Calculations on monoclinic Mo1 O8 Sr1 V2 in C2/m (-2.25% equibiaxial strain in (010)) with PBEsol yield a mean atomic volume of 14.4 Å^3/atom.

Calculations on Sc5Co4Pb in P4/mmm with HSE03 (remark: doubtful: it relaxed to a cell whose proportions differ from the given one's by over 8%) yield a mean atomic volume of 18.1 Å^3/atom.

Calculations on ScAu in Pm-3m with LDA yield a mean atomic volume of 18.2 Å^3/atom. Experiment gives it a volume of 19.14 Å³/atom (diffraction).

With r2SCAN, we obtain for SiGe in P3m1 a mean atomic volume of 21.3 Å^3/atom.

Calculations on trigonal Se10 Sn2 Ti1 Zr2 in P3m1 (-0.8% uniaxial deformation along [1-100]) with rev-vdW-DF2 yield a mean atomic volume of 25.0 Å^3/atom.

With MACE-MPA-0 (machine-learned potential), we obtain for rhombohedral Au4 Mg1 Sc1 Zn2 in R3m (R3m chemical order, 50% hetero-pairs) a mean atomic volume of 17.5 Å^3/atom.

Calculations on orthorhombic Ca1 O6 Pd2 Sr1 in Amm2 with PBEsol yield a mean atomic volume of 11.6 Å^3/atom.

Calculations on HfZrTiRuN4 in P2/m with PBEsol yield a mean atomic volume of 10.5 Å^3/atom.

Calculations on hexagonal Au1 Ba4 Pt2 Zn1 in P-6m2 (+0.8% equibiaxial strain in (11-20)) with HSE06 yield a mean atomic volume of 40.3 Å^3/atom.

Calculations on cubic Rh7 Ti1 in Fm-3m (-2% equibiaxial strain in (110)) with SevenNet-l3i5 (machine-learned potential) yield a mean atomic volume of 14.0 Å^3/atom.

Calculations on Föppl-structure LiO (+0.75% uniaxial deformation along [1-100]) with r2SCAN yield a mean atomic volume of 7.9 Å^3/atom. Experimentally, unstrained LiO (P63/mmc) has a volume of 8.37 Å³/atom (diffraction).

With PBEsol, we obtain for cubic Fe15 Mn1 in Pm-3m a mean atomic volume of 11.0 Å^3/atom.